HSEsol run on magnesium tin nitride (MgSnN2) (space group P-4m2, No. 115) finished: calculated minimum direct band gap = 1.800 eV; vs expt.: MgSnN2 (alloy, Fm-3m): band gap = 2.3 eV
GGA-PBEsol run on ordered Zr0.75Ti0.25O2 (space group I-42m, No. 121), +2% biaxial strain in the (110) plane (remark: doubtful) finished: electron band mass = 2.38 mₑ
GGA-PBEsol run on S2Se4Sn3, two-dimensional (2D) nanosheet, +1% uniaxial strain in its plane, at right angles to a shortest lattice vector finished: hole conductivity effective mass (directional harmonic mean) = 0.402 mₑ, strain energy = 0.670 meV/atom, uniaxial stress as force per unit width (positive for tension) = 0.614 N/m
PBE+U run on Ba2SrCr2O6 (space group I4/mmm) finished: length of lattice vector a = 4.011 angstrom, unit-cell parameter c = 20.82 angstrom
DFT-LDA run on CoMg2 (space group P-3m1, No. 164) finished: D(E) averaged from about 0.2 eV below to about 0.2 eV above EF = 1.012 states/eV per atom, mean magnitude of the group velocity on the Fermi surface = 2.815 10⁵ m/s, spin polarisation near the Fermi level = -61.06 %, maximum spin magnetic moment on a single atom = 1.288 Bohr magnetons
SevenNet-0 (machine-learned potential) run on Bi2CrV (space group P-3m1, No. 164), -0.8% biaxial strain in the (0001) plane (remark: doubtful: it relaxed to a cell whose proportions differ from the given one's by over 8%) finished: strain energy = 0.521 meV/atom, average of the two in-plane principal stresses (tension taken as positive) = -0.437 GPa
PW91 run on CrCuK4S4 (space group I222, No. 23), +1% biaxial strain in the (001) plane finished: magnetic moment = 0.30 μB/atom
GGA-PBEsol run on beta-sodium thioantimonate finished: volume per atom = 22.5 A^3/atom; vs expt.: Na3SbS4 (P-421c): volume = 23.39 Å³/atom (diffraction)
RPBE run on cubic hafnia (space group Fm-3m, No. 225) finished: calculated E_gap = 3.91 eV; vs expt.: HfO2 (monoclinic, P21/c): band gap = 5.7 eV
GGA-PBEsol run on rubidium fluorosilicate (Rb2SiF6) (space group Fm-3m, No. 225), +1% uniaxial strain along [111] finished: length of lattice vector a = 8.418 angstrom, calculated density = 3.486 g/cm^3, average nearest-neighbor distance = 1.990 angstrom, shortest Rb–neighbor distance in the first coordination shell = 2.991 angstrom, maximum distance from Rb to its first-shell neighbors = 3.019 angstrom, average lateral strain = -0.306 %; vs expt.: unstrained Rb2SiF6 (Fm-3m): density = 3.332 g/cm³ (293 K); unstrained Rb2SiF6 (J1_1 (K2PtCl6 type), Fm-3m): a = 8.47 Å (diffraction)
DFT-LDA run on ordered SnS0.5Se0.5 (space group Cm, No. 8) finished: energy relative to the Pmn21 ordering = 0.907 meV/atom
SevenNet-l3i5 (machine-learned potential) run on ordered Zr0.25Hf0.75Si2 (space group C222, No. 21) finished: lowest ω_opt(Γ) (< 0 if imaginary) = 78.61 cm^-1
PET-OMat-S (machine-learned potential) run on FeNi3Pd3Pt (space group P-4m2, No. 115) finished: ΔHf = -0.05 eV per atom
GGA-PBE run on Ga2MgS2Se2 (space group C2, No. 5), +2.25% biaxial strain in the (001) plane finished: electron band mass = 0.21 mₑ
GGA-PBE run on AsGaInN (space group R3m, No. 160), -1% biaxial strain in the (0001) plane finished: length of lattice vector a = 3.774 angstrom, unit-cell parameter c = 18.87 angstrom, calculated density = 5.852 g/cm^3, average nearest-neighbor distance = 2.150 angstrom, shortest As–neighbor distance in the first coordination shell = 2.402 angstrom, maximum distance from As to its first-shell neighbors = 2.670 angstrom
DFT-LDA run on Sc3GaN4 (space group P-6m2) finished: calculated E_gap = 1.17 eV